{"formula": "Zn2SSe", "sg": "P3m1", "xc": "PBE+SOC", "lowest Γ-point phonon frequency excluding acoustic modes (imaginary reported as negative) [1/cm]": 60.78}
{"formula": "ordered ZnSe0.5Te0.5", "sg": "#160", "experimental value": "ZnSe0.5Te0.5 (alloy, F-43m): band gap = 2.3 eV", "xc": "HSE06@PBE", "computed energy band gap [eV]": 1.23}
{"formula": "ordered Sn0.4Ge0.3Si0.3", "sg": "#160", "case": "under +3.6% shear between [11-20] and [0001]", "xc": "PBEsol", "avg. NN distance rNN [angstrom]": 2.522, "distance from silicon to the closest atom in its first coordination shell [angstrom]": 2.350, "d_max from Si to its first coordination shell [angstrom]": 2.588}
{"formula": "ordered PbTe0.5S0.5", "sg": "#166", "case": "biaxially strained by +3% in the (0001) plane", "xc": "PET-OMat-S (machine-learned potential)", "remark": "without LO-TO splitting", "ω_max(Γ) [1/cm]": 149}
{"formula": "intermetallic Co2Au3In3", "sg": "#156", "case": "uniaxial [0001] strain of -3%", "xc": "r²SCAN+rVV10", "net magnetization [μ_B/atom]": 0.41}
{"formula": "2H-tungsten(IV) selenide", "case": "-3.6% equibiaxial strain in (0001), other strain components zero", "xc": "GFN1-xTB (tight binding)", "lowest Γ-point phonon frequency excluding acoustic modes (imaginary reported as negative) [1/cm]": 29.67}
{"formula": "Al4As3Sb", "sg": "Cm", "case": "+1% biaxial strain in the (010) plane, other dimensions held", "xc": "PBE", "computed energy band gap [eV]": 0.81}
{"formula": "tantalum chromium carbide (Ta2CrC3)", "sg": "#71", "case": "+2% equibiaxial strain in (001), other strain components zero", "xc": "PBEsol", "avg. NN distance rNN [angstrom]": 2.174, "distance from tantalum to the closest atom in its first coordination shell [angstrom]": 2.185, "d_max from Ta to its first coordination shell [angstrom]": 2.242}
{"formula": "scandium lead tantalum oxide (ScPb2TaO6)", "sg": "#38", "case": "biaxially strained by +1% in the (001) plane", "xc": "HSE03", "computed energy band gap [eV]": 3.70}
{"formula": "Co5Ge2Si3", "sg": "P4/mmm", "case": "+2.25% biaxial strain in the (001) plane", "xc": "r2SCAN", "net magnetization [μ_B/atom]": 0.44}
{"formula": "zinc indium aluminum oxide (Zn3InAlO6)", "sg": "#160", "xc": "PBEsol", "remark": "without LO-TO splitting", "ω_max(Γ) [1/cm]": 672}
{"formula": "wurtzite InN", "sg": "P63mc", "case": "+0.75% biaxial strain in the (10-10) plane", "experimental value": "InN (F-43m): highest zone-centre phonon = 457 cm⁻¹ (film, Raman scattering)", "xc": "PET-OMat-S (machine-learned potential)", "remark": "without LO-TO splitting", "ω_max(Γ) [1/cm]": 527}
{"formula": "CuPt-ordered GaP0.5As0.5", "case": "under an applied pressure of 1 GPa", "xc": "LDA", "average volume per atom [Å^3/atom]": 20.9}
{"formula": "cadmium titanium tin oxide (Cd2TiSnO6)", "sg": "#146", "case": "biaxially strained by -1.6% in the (0001) plane", "xc": "r2SCAN", "average volume per atom [Å^3/atom]": 12.3}
{"formula": "tantalum vanadium oxide (TaVO5)", "sg": "#6", "case": "lattice parameters set to TaNbO5 values", "xc": "AM05", "computed smallest valence-to-conduction band gap at the same k-point [eV]": 0.950}
{"formula": "TiSi2O6", "sg": "#21", "xc": "PBEsol+U", "computed energy band gap [eV]": 4.33}
{"formula": "gold monofluoride", "sg": "#139", "xc": "r²SCAN+D3(BJ)", "average volume per atom [Å^3/atom]": 15.5}
{"formula": "titanium disilicide", "sg": "#71", "xc": "PBEsol", "N(E) within ~0.2 eV of EF [states/eV per atom]": 0.458, "mean Fermi velocity ⟨vF⟩ [10⁵ m/s]": 5.937, "ΔE (vs. Fddd phase) [meV atom⁻¹]": 167.4}
{"formula": "C1b AuMnSn", "experimental value": "saturation moment per atom = 1.267 μB (saturation magnetisation)", "xc": "PBEsol", "net magnetization [μ_B/atom]": 1.37}
{"formula": "lithium lanthanum bismuth oxide (LiLaBi2O7)", "sg": "#119", "case": "under +5.4% shear between [100] and [001]", "xc": "LDA", "remark": "doubtful", "N(E) within ~0.4 eV of EF [states/eV per atom]": 0.117}
{"formula": "CeNO4", "sg": "#141", "xc": "PBE", "maximum local spin moment [Bohr magnetons]": 0.923}
{"formula": "L12 TiZn3", "case": "uniaxial [110] strain of +2%", "xc": "SevenNet-l3i5 (machine-learned potential)", "E(ε) − E(0) [meV atom⁻¹]": 1.797, "longitudinal stress in uniaxial tension (+) or compression (−) [GPa]": 1.867}
{"formula": "HfZrTiGeO8", "sg": "I-4", "xc": "PET-MAD-S 1.6 (machine-learned potential)", "average volume per atom [Å^3/atom]": 10.5}
{"formula": "Ge5SnSiC5", "sg": "#6", "xc": "PBEsol", "distance from carbon to the closest atom in its first coordination shell [angstrom]": 1.562, "d_max from C to its first coordination shell [angstrom]": 2.097}
{"formula": "ordered In0.5Al0.5BN2", "sg": "#156", "xc": "rev-vdW-DF2", "average volume per atom [Å^3/atom]": 9.2}
{"formula": "calcium zirconium oxide (CaZr4O8)", "sg": "#166", "xc": "vdW-DF", "computed energy band gap [eV]": 0.00}
{"formula": "LaCuOS", "sg": "P4/nmm", "xc": "AM05", "lowest Γ-point phonon frequency excluding acoustic modes (imaginary reported as negative) [1/cm]": 71.00}
{"formula": "fcc platinum", "experimental value": "volume = 15.09 Å³/atom (diffraction)", "xc": "PBE", "average volume per atom [Å^3/atom]": 15.7}
{"formula": "rhodium aluminide", "sg": "#166", "xc": "r2SCAN", "N(E) within ~0.2 eV of EF [states/eV per atom]": 0.651, "mean Fermi velocity ⟨vF⟩ [10⁵ m/s]": 5.665}
{"formula": "FeMo", "sg": "Pm-3m", "xc": "vdW-DF-cx", "θD from the mean sound velocity [K]": 350.1}
{"formula": "Ba2AlTaO6", "sg": "P4/mmm", "xc": "PBE", "bulk modulus B0 [GPa]": 156}
{"formula": "tantalum niobium nitride (Ta5NbN6)", "sg": "#8", "case": "biaxially strained by -0.5% in the (010) plane", "xc": "r2SCAN", "a-axis lattice constant [angstrom]": 10.38, "b lattice parameter [angstrom]": 5.837, "c [angstrom]": 5.189, "ρ_calc [g/cm3]": 13.20, "avg. NN distance rNN [angstrom]": 2.077, "distance from tantalum to the closest atom in its first coordination shell [angstrom]": 2.034}